We ran GLLB-SC on InGaP2 [P3m1] (+1.5% biaxial strain in the (0001) plane) and found that its electron effective mass is 0.18 electron masses. Experimentally, InGaP2 (alloy, F-43m) has an electron mass of 0.092 m_e (film, optically detected cyclotron resonance).
We ran DFT (PBEsol) on tetragonal HfO₂ and found that its electron effective mass is 0.85 electron masses.
When PbIn₂CaCl₆ [#146] is calculated with AM05, the electron effective mass is 1.63 electron masses.
We ran r2SCAN+D3(BJ) on HgGeO₃ [#167] and found that its electron effective mass is 0.13 electron masses.
We ran vdW-DF-cx on C₁₆H₁₀HgN₄O₂ [#2] and found that its electron effective mass is 1.07 electron masses.
We ran DFT (PBEsol) on AuAg₂K₃As₂ [#12] (-2.4% biaxial strain in the (001) plane) and found that its electron effective mass is 0.17 electron masses.
We ran TASK on Cd₂Mg₂RbKCs₂Sb₄ [#42] (+2.4% uniaxial strain along [100]) and found that its electron effective mass is 0.23 electron masses.
When AgZnGaS3 [Cm] (-1% biaxial strain in the (001) plane) is calculated with DFT (r2SCAN), the electron effective mass is 0.19 electron masses.
We ran DFT (r2SCAN) on FePSe [P21/c] (+0.75% uniaxial strain along [001]) (remark: doubtful: the gap is so narrow that the bands may be inverted) and found that its electron effective mass is 1.78 electron masses.
When Sn₂SrBa₂O₇ [#139] is calculated with hybrid DFT (HSE06), the electron effective mass is 0.35 electron masses.
When As₂S₂Te [#160] is calculated with rev-vdW-DF2, the electron effective mass is 0.22 electron masses.
When ordered Hg₀.₂₅Zn₀.₇₅S [#156] (+2% biaxial strain in the (0001) plane, other dimensions held) is calculated with DFT (r2SCAN), the electron effective mass is 0.15 electron masses.
We ran TASK on ordered Hf₀.₅Ti₀.₅O₂ [#6] (remark: doubtful) and found that its electron effective mass is 2.77 electron masses.
We ran N12 on GaAl₃Ca₂Se₈ [#6] (remark: doubtful) and found that its electron effective mass is 0.61 electron masses.
We ran DFT (LDA) on V4Fe2NiPtSn4 [I-4] (remark: doubtful) and found that its electron effective mass is 0.47 electron masses.
When C₁₈H₁₆S₂ [#14] is calculated with TASK, the electron effective mass is 3.31 electron masses.
When ordered Ga₀.₆₂₅Al₀.₃₇₅As [#160] (-0.5% uniaxial strain along [11-20]) is calculated with DFT (r2SCAN), the electron effective mass is 0.08 electron masses.
When SnCa₂Sr₄GeSe₈ [#12] (+3.6% shear strain between [001] and [010]) is calculated with DFT (r2SCAN) (remark: doubtful), the electron effective mass is 0.33 electron masses.
We ran DFT (r2SCAN) on PbCd3SeTe3 [R3m] and found that its electron effective mass is 0.16 electron masses.
We ran r2SCAN+D3(BJ) on Ba2PbS3 [P-3m1] and found that its electron effective mass is 0.39 electron masses.
We ran AM05 on Mg₂SrSb₂O₈ [#148] and found that its electron effective mass is 0.36 electron masses.
We ran DFT (r2SCAN) on Hg₄MgS₄Se [#44] (remark: doubtful: the gap is so narrow that the bands may be inverted) and found that its electron effective mass is 0.04 electron masses.
We ran HSE06+D3(BJ) on C₄H₁₂F₄O₂Se₂Sn₂ [#2] (at 2 GPa) and found that its electron effective mass is 1.29 electron masses.
When C₈H₂₆Al₂N₄ [#2] is calculated with vdW-DF, the electron effective mass is 1.21 electron masses.
We ran DFT (PBEsol) on LaYO3 [Imma] (+2% biaxial strain in the (100) plane) and found that its electron effective mass is 0.65 electron masses.
We ran vdW-DF-C09 on a two-dimensional crystal of InSe (+0.8% uniaxial strain along a shortest lattice vector) and found that its electron effective mass is 0.18 electron masses.
We ran r2SCAN+D3(BJ)-ATM on C6F4Cl2 [P21/c] and found that its electron effective mass is 0.72 electron masses.
We ran DFT (LDA) on InSnGaF6 [P3] and found that its electron effective mass is 0.59 electron masses.
When C₉H₅N [#2] (at 2 GPa) is calculated with non-SCC DFTB+LJ (tight binding) (remark: doubtful), the electron effective mass is 8.97 electron masses.
When C₆H₃Cl₂NO₂ [#11] is calculated with AM05, the electron effective mass is 2.58 electron masses.
When PdCs₂F₃I [#38] is calculated with hybrid DFT (HSE06) (remark: doubtful), the electron effective mass is 1.37 electron masses.
When AuNCO [R-3] is calculated with OFR2 (remark: doubtful), the electron effective mass is 1.40 electron masses.